Compound  Symmetry  System  Method  Remark  Result  observed
cubic Co2La  Fd-3m  Rh atom occupying a Co lattice site, dopant: Rh, 6.25%  WC  -  electronic DOS in a window of about ±0.4 eV centered on the Fermi energy 1.291 states/eV per atom; degree of spin polarisation around EF -39.92 %; net magnetic moment of the simulation cell (spin only) 6.357 μB; largest local magnetic moment (spin contribution) 0.536 μB  -
monoclinic In2Po5  C2/m  2D sheet, 2L  HSE06+D3  -  average nearest-neighbor distance 2.908 Å; geometric thickness (center to center of the outermost atoms) 11.21 Å; average spacing between adjacent layers 6.921 Å  -
monoclinic Mn3O8Te  C2/m  -  DFT (r2SCAN)  not the ground state  unit-cell edge length a 9.298 Å; b-axis lattice constant 5.865 Å; c-axis length 4.650 Å  -
C15 TiCo2  Fd-3m  Sb substituting for Co, 1 in 16  DFT (LDA)  -  electronic DOS in a window of about ±0.4 eV centered on the Fermi energy 1.383 states/eV per atom  -
SrLa5Ag6  Cmmm  -  WC  doubtful: it includes the strain energy of another functional's geometry  formation enthalpy -0.2 eV atom⁻¹  -
orthorhombic AlBP2  Pmn21  (100) surface, film 15.5 angstroms in thickness  DFT (r2SCAN)  -  ionization potential 5.3 eV  -
tetragonal Br4InK3  I4/mmm  (100) surface, film 9.8 angstroms in thickness  hybrid DFT (HSE06)  -  CBM depth below vacuum 1.7 eV  -
rhombohedral rubidium hexafluoridobromate(V) (RbBrF6)  R-3m  (11-20) surface, film 11.7 angstroms in thickness  DFT (LDA)  -  ionization potential 8.4 eV  -
FrZnBi  P-6m2  (11-20) surface, 9.4 Å film  DFT (PBEsol)  -  computed Eg 0.7 eV  -
rhombohedral GeNi3PtSi3  R3  neutral vacant Si site, cell size N_atoms = 32  DFT (PBEsol)  -  electronic DOS in a window of about ±0.4 eV centered on the Fermi energy 0.381 states/eV per atom  -
Pd5AuIn3  P63/mcm  -  TM  -  electronic DOS in a window of about ±0.4 eV centered on the Fermi energy 0.367 states/eV per atom  -
orthorhombic AuCu3  Pmmm  -  DFT (r2SCAN)  -  unit-cell edge length a 2.733 Å; b-axis lattice constant 3.502 Å; c-axis length 5.459 Å  -
TiSiGe  P2/c  (001) surface, 6.3 Å film  DFT (LDA)  -  work function 4.8 eV  -
monoclinic Ag8In3Sr3  C2/m  Zn atom occupying an In lattice site (next to 6 Ag and 2 In), 1/6 substitution  hybrid DFT (HSE06)  -  electronic DOS in a window of about ±0.4 eV centered on the Fermi energy 0.382 states/eV per atom  -
trigonal Ba3Fe2O9Ru  P-3m1  Os atom occupying a Fe lattice site, 1/4 substitution  DFT (r2SCAN)  -  unit-cell edge length a 5.689 Å; c-axis length 6.988 Å; average bond length at the dopant site (6 nearest neighbors) 1.956 Å; per-atom volume change ΔV/V0 2.701 %  -
monoclinic ordered HfS0.5Se1.5  P21/m  2D sheet, 2L  TASK  -  computed min. direct gap 1.581 eV  bulk HfS0.5Se1.5 (alloy, P-3m1): band gap 1.35 eV (300 K, optical absorption edge)
trigonal KLi2LuSb2  P-3m1  (11-20) surface, film 11.5 angstroms in thickness  DFT (LDA)  -  computed min. direct gap 0.942 eV  -
Ca3Ru4Ga4  I-43m  neutral Ca-on-Ru antisite, 33-atom cell  optB88-vdW  -  electronic DOS in a window of about ±0.4 eV centered on the Fermi energy 0.616 states/eV per atom  -
wolframite-type scandium orthoniobate  P2/c  (010) surface, film 5.7 angstroms in thickness  hybrid DFT (HSE06)  doubtful: the cells may differ in a second way, such as a distortion that only some of them made, so their differences needn't come from the stated change  surface energy per unit area 0.8 J m-2  -
rhombohedral Ca2CuPt3  R-3m  Co atom occupying a Cu lattice site, 1/4 substitution  optB88-vdW  -  electronic DOS in a window of about ±0.4 eV centered on the Fermi energy 0.563 states/eV per atom; degree of spin polarisation around EF -14.01 %; net magnetic moment of the simulation cell (spin only) 2.102 μB; largest local magnetic moment (spin contribution) 1.499 μB  -
SrCuBi  P63/mmc  -  DFT (r2SCAN)  -  computed highest occupied to lowest unoccupied eigenvalue gap 0.000 eV  -
hexagonal CmCl3  P63/m  -  DFT (PBEsol)  -  unit-cell edge length a 7.340 Å; c-axis length 4.121 Å; crystal density 6.103 g/cc; average nearest-neighbor distance 2.826 Å; separation of the closest pair of atoms 2.826 Å  -
trigonal barium metatantalate (BaTa2O6)  P-31m  Ru atom occupying a Ta lattice site, dopant: Ru, 25%  LAK  -  net magnetic moment of the simulation cell (spin only) 3 μB; largest local magnetic moment (spin contribution) 2.227 μB  -
rhombohedral ordered In0.625Al0.375As  R3m  Si atom occupying an Al lattice site (site 1 of 3), 1/9 substitution  hybrid DFT (HSE06)  doubtful  net magnetic moment of the simulation cell (spin only) 0.000 μB; largest local magnetic moment (spin contribution) 0.000 μB  -
Pt3PdS8  R-3m  sheet, 2 layers  DFT (r2SCAN)  -  ionization potential 6.2 eV  -
trigonal AgPt2  P3  neutral vacant Ag site (next to 5 Ag and 7 Pt), cell size N_atoms = 36  hybrid DFT (HSE06)  -  electronic DOS in a window of about ±0.4 eV centered on the Fermi energy 0.569 states/eV per atom  -
Ir4Co5  -  (110) film, about 11 Å thick ({100} on the underlying cubic axes)  hybrid DFT (HSE06)  -  electronic DOS in a window of about ±0.2 eV centered on the Fermi energy 0.466 states/eV per atom; degree of spin polarisation around EF -2.38 %; largest local magnetic moment (spin contribution) 2.231 μB  -
monoclinic Co8Ir5Rh  C2  -  DFT (PBEsol)  -  atomic volume 12 Å3/atom  -
rhombohedral As2Ga6InP5  R3m  neutral vacant P site (site 1 of 5), cell size N_atoms = 42  DFT (LDA)  doubtful  net magnetic moment of the simulation cell (spin only) 0.000 μB; largest local magnetic moment (spin contribution) 0.000 μB  -
monoclinic ScOF  P21/c  (010) surface, 7.7 Å film  DFT (LDA)  -  computed min. direct gap 2.770 eV  -
monoclinic lithium hexatitanate (Li2Ti6O13)  C2/m  N atom occupying an O lattice site (site 2 of 7), dopant: N, 7.69%  hybrid DFT (HSE06)  -  computed widest DOS gap near the Fermi level EF 1.832 eV; computed highest occupied to lowest unoccupied eigenvalue gap 1.613 eV; net magnetic moment of the simulation cell (spin only) 1 μB; largest local magnetic moment (spin contribution) 0.611 μB  undoped Li2Ti6O13 (C2/m): band gap 3.52 eV (powder)
triclinic LaPdZn11  P-1  Hg atom occupying a Zn lattice site (next to 1 Pd and 9 Zn), 1/22 substitution  vdW-DF  -  electronic DOS in a window of about ±0.4 eV centered on the Fermi energy 0.332 states/eV per atom  -